Ta₂MoCo₉ (P3̄m1, #164), (0001) facet, film thickness 6.2 Å by HSE06 -> density of states within about 0.2 eV of the Fermi level 0.352 states/eV per atom, spin polarisation near the Fermi level 26.34 %, largest spin moment on one atom 1.859 μB
Cd4ZnSe5 (R3m), (11-20) surface, 4.2 Å film by LDA -> electron affinity 3.94 eV
RhAsTe (P213), (001) surface, 12.3 Å film by vdW-DF-cx -> electron affinity 4.62 eV
LaPt (Fm3̄m, #225), (110) facet, film thickness 4.2 Å by HSE06 -> theoretical band gap 0.00 eV [observed: bulk LaPt (Cmcm): band gap = 0 eV (a metal, no gap)]
Mg₂BiSbN₄ (Pmn2₁, #31) by mBJ -> hole mass (harmonic mean over directions) 0.629 m_e
Co2NiPt7Cu6 (P1) by HSE06 -> net moment 0.41 μB per atom
RbLi2AcBi2 (P-3m1), (11-20) surface, 4.9 Å film by HSE03 -> theoretical smallest direct gap 1.023 eV
TiRh5As (P4/mmm), neutral As vacancy, 28-atom cell, from the pure elements by r2SCAN -> defect formation energy 4.04 eV
La₄NiPd₃Zn₂ (Cm, #8) by r2SCAN -> energy of formation -0.63 eV per atom
CrZn₇Ir (Imm2, #44) by SevenNet-0 (machine-learned potential) -> energy of formation -0.09 eV per atom
Sr₃BeN₂O (P4/mmm, #123), (110) facet, film thickness 5.3 Å by PBEsol -> ionization potential 2.69 eV
ZnSiO3 (Pnc2) by SevenNet-l3i5+D3(BJ) (machine-learned potential) -> bulk modulus 190 GPa [observed: ZnSiO3 (ilmenite): bulk modulus = 216 GPa (K' assumed 4, static compression XRD)]
HfNb₂Sn (P2₁/m, #11) by PET-OMAD-S (machine-learned potential) (remark: doubtful) -> volume 19.7 Å³ per atom
RhPt₅, (100) surface slab, about 10 Å thick, with nickel in place of the outermost platinum by HSE06 -> theoretical band gap 0.00 eV
La₄RuZn₂ (C2/m, #12), Pd_Ru defect, 1 out of 4 by PBEsol -> density of states within about 0.4 eV of the Fermi level 0.901 states/eV per atom
V₃Ag₂SbS₆ (P6̄2m, #189), neutral Va_V defect, 36-atom host supercell by HSE06 -> density of states within about 0.4 eV of the Fermi level 0.371 states/eV per atom
NbRhPtPd (I-4m2), neutral Rh-on-Nb antisite, 32-atom cell by AM05 -> density of states within about 0.4 eV of the Fermi level 0.807 states/eV per atom
VRh, (001) film, about 13 Å thick (on the ordered crystal's own axes), with Pd for the outermost Rh by PBEsol -> mean distance to the nearest neighbour 2.517 Å, height between the outermost atoms 10.91 Å, distance from a replaced site to the nearest atom of the rest of the film 2.594 Å
AgZnVO₄ (I4̄, #82), (100) facet, film thickness 7.6 Å by HISS (remark: doubtful: it includes the strain energy of another functional's geometry) -> surface energy 0.47 J/m²
ZrTi₂Pt₃Si₃ (P3m1, #156) by HSE06 -> theoretical widest gap near the Fermi level 1.785 eV, theoretical gap between filled and empty levels 1.785 eV
Hg₂InSe (C2/m, #12) by PET-MAD-S 1.6+D3(BJ) (machine-learned potential) -> energy of formation -0.27 eV per atom
fluorite-type RaF₂ by PET-MAD-S 1.6 (machine-learned potential) -> shear modulus (Hill average) 20.00 GPa, Young's modulus (Hill average) 53.37 GPa, elastic constant C11 72.31 GPa, elastic constant C12 44.24 GPa, elastic constant C44 25.37 GPa, Poisson's ratio (Hill average) 0.334
UCu₂P₂O₁₀ (C2/m, #12) by HSE06 -> theoretical gap between filled and empty levels 3.819 eV, largest spin moment on one atom 0.778 μB
NaCaCrH₆ (F4̄3m, #216), Mn_Cr defect, 1 out of 4 by r2SCAN (remark: doubtful: the run may have ended in a false, metastable or unconverged electronic or spin state) -> theoretical widest gap near the Fermi level 2.283 eV, theoretical gap between filled and empty levels 0.000 eV
SrCa₃Zn₂ (P4mm, #99), (110) facet, film thickness 10.5 Å by HSE06 (remark: doubtful: it includes the strain energy of another functional's geometry) -> surface energy 0.52 J/m²
MgPd₂Zn (I4/mmm, #139), neutral Vac_Pd defect, 32-atom host supercell by PBEsol -> density of states within about 0.4 eV of the Fermi level 0.272 states/eV per atom
Pt₃In₂ (P6₃/mmc, #194), Ru_In defect (site 3 of 3), 1 out of 16 by r2SCAN -> density of states within about 0.4 eV of the Fermi level 0.274 states/eV per atom, spin polarisation near the Fermi level -8.15 %, net spin moment of the cell 3.577 μB, largest spin moment on one atom 2.448 μB
Sr8Sb5Te (I-4) by HSE06 -> density of states within about 0.4 eV of the Fermi level 0.488 states/eV per atom
ErFe₂Si₂ (I4/mmm, #139) by PBEsol+SOC -> net moment 0.63 μB per atom
alpha-NiMoO4 (C2/m) by TASK -> largest spin moment on one atom 1.678 μB [observed: ordered moment = 1.62 μB (for Ni, 1.5 K, neutron powder diffraction)]
alpha-WB (I41/amd), (100) surface, 6.2 Å film by HSEsol (remark: doubtful: it includes the strain energy of another functional's geometry) -> surface energy 4.23 J/m²
Ba₂RhAuN (P4/mmm, #123) by r2SCAN -> bulk modulus 65 GPa